Computed values

LaTiFe4Si4 (C2/m) by BLYP -> average DOS within approximately ±0.2 eV of the Fermi level 0.909 states/eV per atom
monoclinic BiSb₃SeTe₅ (Cm), (001) plane strained biaxially by -1% by r2SCAN+D3(BJ) -> longest Te–X distance (X = first-shell neighbor) 3.229 angstrom, lattice strain perpendicular to the (001) planes 1.099 %
LiMg14SbO16 (P4/mmm), +1.5% biaxial strain in the (110) plane by DFT (PBE) -> calculated VBM–CBM gap 1.5 eV
K4CdP2 (R-3m) by PET-OMat-S (machine-learned potential) -> E_f -0.4 eV/atom
BaCo2CN (Fmmm), +3% biaxial strain in the (001) plane, other dimensions held by DFT (PBE) -> average DOS within approximately ±0.2 eV of the Fermi level 0.590 states/eV per atom, strain energy 37.90 meV atom⁻¹, avg. in-plane stress (+ = tension) 10.76 GPa
15R-carborundum by PBE+D3(BJ) -> V/N 10 Å³/atom [expt.: SiC (P3m1): volume = 10.35 Å³/atom (diffraction)]
rock-salt aluminium antimonide by r2SCAN meta-GGA -> average DOS within approximately ±0.2 eV of the Fermi level 0.535 states/eV per atom, mean magnitude of the group velocity on the Fermi surface 8.766 10⁵ m/s
tetragonal KInTe₂ (I4/mcm), (110) plane strained biaxially by +4.5% by DFT (PBE) -> directionally averaged hole effective mass (harmonic mean) 0.688 mₑ, strain energy 15.72 meV atom⁻¹, avg. in-plane stress (+ = tension) 1.451 GPa
trigonal Te (P3121), +4.5% shear strain between [1-100] and [0001] by r2SCAN+D4 -> strain energy 7.254 meV atom⁻¹, τ 1.543 GPa
tungsten disulphide, two-dimensional crystal, uniaxially strained by +0.5% along a shortest lattice vector by DFT (PBE) -> E_vac − E_CBM 3.9 eV
tetragonal Sr₂HfRuO₆ (I4/m) by AM05 -> average DOS within approximately ±0.2 eV of the Fermi level 0.288 states/eV per atom, spin polarisation in the vicinity of the Fermi level -86.55 %, largest single-site spin moment (m_max) 1.314 μB
CaPbTe2 (P4/mmm), +0.8% biaxial strain in the (001) plane by optB88-vdW (remark: doubtful) -> directionally averaged hole effective mass (harmonic mean) 0.189 mₑ
hexagonal WMoCo₆ (P-6m2), (11-20) plane strained biaxially by +1.6% by EAM (force field) -> strain energy -17.16 meV atom⁻¹, avg. in-plane stress (+ = tension) 0.308 GPa
rhombohedral In₅P₃As₂ (R3m) by DFT (PBE) (remark: without LO-TO splitting) -> top zone-centre optical mode 310 cm⁻¹
Hf2N (P42/mnm), +2.4% biaxial strain in the (001) plane by SevenNet-l3i5 (machine-learned potential) (remark: without LO-TO splitting) -> top zone-centre optical mode 437 cm⁻¹
rhombohedral Rb₄CdAsP (R3m) by PET-OMat-S+D3(BJ) (machine-learned potential) -> C44 3.91 GPa, νH 0.310, speed of sound (longitudinal, polycrystalline) 2.649 km/s, transverse elastic wave velocity in the polycrystal 1.390 km/s, Debye temperature derived from elastic moduli 134.6 K
hexagonal SrIn₂As₂ (P6₃/mmc), -3.6% axial strain along [11-20] at fixed cross-section by HSE06 hybrid DFT -> calculated direct gap Eg,dir 0.513 eV
trigonal Al₂PAs (P3m1), under uniaxial strain of +3% in the [0001] direction by GFN1-xTB (tight binding) -> V/N 22 Å³/atom
monoclinic Ir₂Ni₆GeSi₃ (Pm) by AM05 (remark: doubtful: it includes the strain energy of another functional's geometry) -> E_f -0.6 eV/atom
tetragonal Co₂PtPd (P4mm) by DFT (PBE) -> average DOS within approximately ±0.4 eV of the Fermi level 1.215 states/eV per atom, spin polarisation in the vicinity of the Fermi level -67.94 %, largest single-site spin moment (m_max) 1.962 μB
trigonal zinc silicon nitride (P3m1) by AM05 -> directionally averaged hole effective mass (harmonic mean) 0.678 mₑ, arithmetic mean of the Voigt and Reuss shear moduli 94.78 GPa, Young's modulus E in the Hill approximation 241.4 GPa, C11 321.0 GPa, C12 126.1 GPa
indium(III) phosphide by PET-OMAD-S (machine-learned potential) -> V/N 25 Å³/atom [expt.: volume = 25.27 Å³/atom (diffraction)]
Mn2ZnAl (P4/mmm) by DFT (PBEsol) -> E_f -0.1 eV/atom
monoclinic indium(II) telluride (C2/m), at the lattice parameters of InSe by PET-MAD-S 1.6+D3(BJ) (machine-learned potential) -> bulk modulus K 54 GPa [expt.: InTe (I4/mcm): bulk modulus = 28.7 GPa (high-pressure diffraction)]